L12 Fe3Pd (Pm-3m) by GGA-PBE => average volume per atom 13 Å3/atom [lab value: volume = 13.91 Å³/atom (diffraction)]
InAlC (F-43m) by GGA-PBEsol => average volume per atom 16 Å3/atom
KScZr2O6 (Pmm2) by MACE-MPA-0 (machine-learned potential) => average volume per atom 15 Å3/atom
BaTaO3 (Pm-3m) by r²SCAN => theoretical density 8.850 g/cm^3, mean nearest-neighbour (NN) spacing 2.218 angstrom, unit-cell parameter a 4.096 angstrom, ⟨d_NN⟩ (Ta site, 6-fold coordination) 2.048 angstrom
Ca3Fe4Ga4 (I-43m) by GGA-PBE => unit-cell parameter a 7.513 angstrom
Bi3N5 (Imm2) by LDA (remark: doubtful) => near-Fermi-level density of states (DOS, window half-width ≈ 0.2 eV) 0.227 states/eV per atom
GaN (P63/mmc) by HSE06@PBE => computed band gap E_g 2.5 eV [lab value: GaN (P63mc): band gap = 3.39 eV (bulk)]
cubic KBH4 (F-43m), ε_[110] = -1%, uniaxial by SevenNet-l3i5 (machine-learned potential) => average volume per atom 13 Å3/atom [lab value: unstrained KBH4 (P42/nmc): volume = 12.01 Å³/atom (diffraction)]
HfTiO6, sheet by GGA-PBEsol => mean nearest-neighbour (NN) spacing 1.774 angstrom, vertical distance between the top and bottom atoms 4.566 angstrom, unit-cell parameter a 3.065 angstrom, lattice parameter b 3.972 angstrom, average distance from the O site to its first coordination shell 1.899 angstrom
MgCd2Se3 (P21), ε_[010] = +0.5%, uniaxial by AM05 => computed band gap E_g 1.2 eV
CSi5 (P3m1) by PET-OMAD-S (machine-learned potential) => shear modulus (VRH average) 58.06 GPa, VRH-averaged elastic modulus E 146.8 GPa, single-crystal elastic constant C11 169.5 GPa, single-crystal elastic constant C12 52.55 GPa, single-crystal elastic constant C13 64.97 GPa, single-crystal elastic constant C33 249.2 GPa
Hf6CN5 (P-3m1), ε_[1-100] = +1%, uniaxial by r²SCAN => near-Fermi-level density of states (DOS, window half-width ≈ 0.4 eV) 0.264 states/eV per atom, strain energy 1.325 meV/atom, uniaxial stress (+ tensile, − compressive) 3.909 GPa
TiNbMo2 (C2/m) by LDA => polycrystalline transverse sound velocity 2.689 km s⁻¹, elastic-constant Debye temperature T_D 360.9 K
ScSb3Se4Te2 (R3m), ε_[0001] = +2%, uniaxial by LDA (remark: doubtful: the gap is so narrow that the bands may be inverted) => hole effective mass m_h* harmonically averaged over directions 0.140 m_0
Si7Ge (P-43m) by GGA-PBEsol (remark: doubtful: the gap is so narrow that the bands may be inverted) => conduction-band effective mass 0.28 m_0
Ag2SnPbI6 (P4/m) by GGA-PBE => theoretical density 4.954 g/cm^3, mean nearest-neighbour (NN) spacing 3.179 angstrom, unit-cell parameter a 8.560 angstrom, cell parameter along the c axis 5.961 angstrom, ⟨d_NN⟩ (Ag site, 4-fold coordination) 3.523 angstrom
ZrNbO4 (P-4m2) by MACE-MPA-0 (machine-learned potential) => lowest zone-center optical phonon frequency (negative if imaginary) 39.30 cm⁻¹
4H-SiC (P63mc), biaxially strained by -1.2% in the (0001) plane by GW (G0W0@PBE) => computed band gap E_g 3.0 eV [lab value: unstrained SiC (4H, P63mc): band gap = 3.25 eV (300 K)]
Ti3NbSi8 (Cm) by GGA-PBE => computed band gap E_g 0.0 eV
Y4Te2Se (R-3m) by PET-MAD-S 1.6 (machine-learned potential) => average volume per atom 29 Å3/atom
tetragonal PbTiO3 (P4mm), pressure: 16 GPa by AM05 => average volume per atom 11 Å3/atom [lab value: PbTiO3 (P4mm) at ambient pressure: volume = 12.66 Å³/atom (90 K, diffraction)]
BiVS4 (P-6m2), +1.2% uniaxial strain along [1-100] by LDA => magnetic moment per atom 0.1 μ_B/atom
ZnS (P3m1) by PBE0@PBE => computed band gap E_g 4.2 eV [lab value: ZnS (phase not stated): band gap = 3.6 eV (bulk)]
BaMg2P2 (P-3m1), biaxially strained by +2.25% in the (0001) plane by GGA-PBEsol => strain along the (0001) plane normal -1.315 %